Within r2SCAN, BiSc2As (P63/mmc, #194) is found to have a B_0 of 77 GPa.
The (112) surface of KFe2GeN (Cmcm) was studied in r2SCAN, where its surface formation energy equals 0.72 J/m2.
Within HSE06, Mn4Cu3SrO12 (Im-3, #204) is found to have a formation energy from the elements of -1.51 eV per atom.
Zr4BN3 (Pm-3m, #221) was studied in r2SCAN, where its mass per unit volume equals 6.87 g/cc, its decomposition energy ΔE_d (compound minus competing phases) equals 21 meV/atom, its cohesion energy equals 7.08 eV per atom and its Fermi-level density of states equals 0.30 per eV per atom.
In experiments on MgGeO3 (R-3), the density is 4.97 g/cm³ (ilmenite). Within r2SCAN, ilmenite-type MgGeO3 (R-3, #148) is found to have a mass per unit volume of 4.96 g/cc, a decomposition energy ΔE_d (compound minus competing phases) of 9 meV/atom and a cohesion energy of 5.16 eV per atom.
Within HSE06, with r²SCAN's spin-orbit correction, SiSe (Cmc21, #36) (light: sun, lifetime: 1, gap: HSE06, bands: semilocal) is found to have a calculated bandgap of the PV cell absorber of 0.90 eV.
Within r2SCAN, Cr3AlMg2S8 (R-3m, #166) is found to have a mean atomic volume of 18.8 Å³ per atom.
LiClO4 (Pnma, #62) was studied in HSE06, where its calculated VBM–CBM gap equals 8.35 eV.
Within r²SCAN+rVV10, the (0 1 1) surface plane of ZnSO4·H2O (C2/c, #15) is found to have an ionization energy of 7.77 eV.
LiAgF3 (Cmmm) was studied in r2SCAN, where its formation energy from the elements equals -2.02 eV per atom.
Within r2SCAN, the (0 0 1) surface plane of MnHf3N (Cmcm, #63) is found to have a surface formation energy of 1.95 J/m2.
Within HSE06, Mg4O5H2 (P-3m1, #164) is found to have a calculated minimum direct band gap of 6.23 eV.
CoMnGe (P63mc, #186) was studied in r2SCAN, where its formation energy from the elements equals -0.18 eV per atom.
Within r²SCAN+rVV10, MgIn2S4 (Fd-3m) is found to have a net magnetization of 0.00 μ_B/atom.
TlCo3O6 (C2/m) was studied in r²SCAN+U, where its calculated minimum direct band gap equals 1.57 eV.
Within r2SCAN, Co4Fe5Ge (R-3m, #166) is found to have a site magnetic moment (max.) of 2.98 Bohr magnetons, a volume magnetization μ_0M of 2.04 T, a magnitude of the spin polarisation P at the Fermi energy of 41 % and an energy of the lowest non-ferromagnetic order relative to the ferromagnetic state of 51 meV per magnetic atom.
Within r2SCAN, V3C (Cmcm, #63) is found to have a mean atomic volume of 10.7 Å³ per atom.
Ge3As2Te6 (R-3m, #166) was studied in HSE06, where its calculated VBM–CBM gap equals 0.41 eV.
Within r2SCAN, the (1 1 0) surface plane of Na5Ca2AlP4O16 (Cc, #9) is found to have a surface formation energy of 0.74 J/m2.
Within r²SCAN+rVV10, Rb2SiS3 (C2/m, #12) is found to have a net magnetization of 0.00 μ_B/atom.
TiPdAu2 (Pmmn) was studied in r2SCAN, where its shear modulus G equals 60 GPa and its Young modulus equals 162 GPa.
The (1 0 0) surface plane of FeSm2Ge4 (Amm2, #38) was studied in r2SCAN, where its work function Φ equals 3.65 eV.
Rh3Y (P63/mmc, #194) was studied in r2SCAN, where its shear modulus G equals 69 GPa and its Young modulus equals 185 GPa.
CdAgNaS2 (P3m1, #156) was studied in r²SCAN+rVV10, where its mass per unit volume equals 4.81 g/cc, its decomposition energy ΔE_d (compound minus competing phases) equals 26 meV/atom and its cohesion energy equals 3.09 eV per atom.
NiSiO3 (C2/c) was studied in r²SCAN+U, where its mass per unit volume equals 4.17 g/cc and its decomposition energy ΔE_d (compound minus competing phases) equals 22 meV/atom.
As measured, CoSi (P213) has a bulk modulus of 207 GPa. Within r2SCAN, B20 CoSi (P213, #198) is found to have a B_0 of 247 GPa.
Within HSE06, YScSi2O7 (C2) is found to have a calculated minimum direct band gap of 6.78 eV and a calculated SOC-corrected band gap of 6.68 eV.
Within r²SCAN+rVV10, orthorhombic SnZnN2 (Pna21, #33) is found to have a net magnetization of 0.00 μ_B/atom.
Within r2SCAN, Mg3CaO4 (Cmmm, #65) is found to have a net magnetization of 0.00 μ_B/atom.
Within HSE06, β-Ge3N4 is found to have a calculated minimum direct band gap of 3.70 eV.
Experiment gives TiS2 (P-3m1) a density of 3.22 g/cm³ (293 K) and a cohesive energy of 326.2 kcal/mol (CdI2 type). Within r2SCAN, TiS2 (P-3m1, #164) is found to have a mass per unit volume of 3.07 g/cc, a decomposition energy ΔE_d (compound minus competing phases) of -33 meV/atom and a cohesion energy of 5.03 eV per atom.
Li2O (Fm-3m) was studied in r²SCAN+rVV10, where its net magnetization equals 0.00 μ_B/atom.